MnGa4 (Im-3m) (at 8 GPa) was studied in DFT (r2SCAN), where its N(E) within ~0.4 eV of EF equals 0.237 states/eV per atom, its ω_max(Γ) of the simulation cell equals 385.7 1/cm and its max. atomic spin moment ms equals 1.637 μ_B. When MnGa4 (cubic PtHg4 type, Im-3m) at ambient pressure is measured, the ordered moment is 0.8 μB (for Mn, 1.5 K, neutron powder diffraction).